{"compound": "β-MgMoO4", "space_group": "C2/m", "system": "P substituting for Mg (site 2 of 2), 1 in 4", "method": "DFT-r2SCAN", "unit cell dimension a [angstrom]": 10.56, "unit cell dimension b [angstrom]": 9.184, "unit cell dimension c [angstrom]": 7.101, "average distance from the impurity site to the 6 nearest atoms [angstrom]": 2.273, "change in average atomic volume [%]": 3.817}
{"compound": "CsLaCdTe3", "space_group": "Cmcm", "system": "neutral La vacancy, 36-atom cell, from the pure elements", "method": "DFT-r2SCAN", "defect formation energy [eV]": 7.3}
{"compound": "Cu3FeSe4", "space_group": "P-43m", "system": "neutral Se vacancy, 32-atom cell", "method": "DFT-PBEsol", "density of electronic states g(E) within roughly 0.4 eV on either side of the Fermi level [states/eV per atom]": 0.464, "spin polarization near the Fermi level [%]": 57.76, "total magnetic moment per cell [μ_B]": 12.02, "highest spin magnetic moment among all atomic sites [μ_B]": 2.642}
{"compound": "Ca2Ir5B4", "space_group": "Fmmm", "system": "Ir-site Cu (Cu_Ir) (site 3 of 3), 1 in every 15 substituted", "method": "AM05", "density of electronic states g(E) within roughly 0.4 eV on either side of the Fermi level [states/eV per atom]": 0.230}
{"compound": "Ba8Pd3P", "space_group": "R-3m", "system": "P-site Se (Se_P), 1 in every 4 substituted", "method": "rev-vdW-DF2", "density of electronic states g(E) within roughly 0.4 eV on either side of the Fermi level [states/eV per atom]": 0.739}
{"compound": "Ti2OF5", "space_group": "Imm2", "system": "Ti-site Nb (Nb_Ti), 1 in every 8 substituted", "method": "DFT-PBEsol", "density of electronic states g(E) within roughly 0.4 eV on either side of the Fermi level [states/eV per atom]": 0.477, "spin polarization near the Fermi level [%]": 57.07, "total magnetic moment per cell [μ_B]": 4.831, "highest spin magnetic moment among all atomic sites [μ_B]": 0.555}
{"compound": "Co2Hf3Si4", "space_group": "C2/m", "method": "DFT-r2SCAN", "atomic volume [Å³/atom]": 15}
{"compound": "Pd5Au4Ag2", "space_group": "P-1", "system": "(100) face, 14.3 Å slab", "method": "HSEsol", "remark": "doubtful: it includes the strain energy of another functional's geometry", "surface energy σ [J/m^2]": 1.7}
{"compound": "CaMg5Cu2", "space_group": "Immm", "system": "(010) face, 8.2 Å slab", "method": "DFT-HSE06", "remark": "doubtful: it includes the strain energy of another functional's geometry", "surface energy σ [J/m^2]": 0.8}
{"compound": "double perovskite LiLa2ReO6", "system": "(010) face, 8.5 Å slab", "method": "DFT-HSE06", "net magnetization [μB/atom]": 0.2}
{"compound": "Ga3Bi", "space_group": "P6_3/mmc", "system": "(0001) face, 4.6 Å slab", "method": "DFT-PBEsol", "remark": "doubtful", "workfunction [eV]": 4.4}
{"compound": "calcium orthogermanate (Ca2GeO4)", "space_group": "Fddd", "measured": "Ca2GeO4 (Pnma): volume 14.46 Å³/atom (295 K, diffraction)", "method": "DFT (LDA)", "atomic volume [Å³/atom]": 13}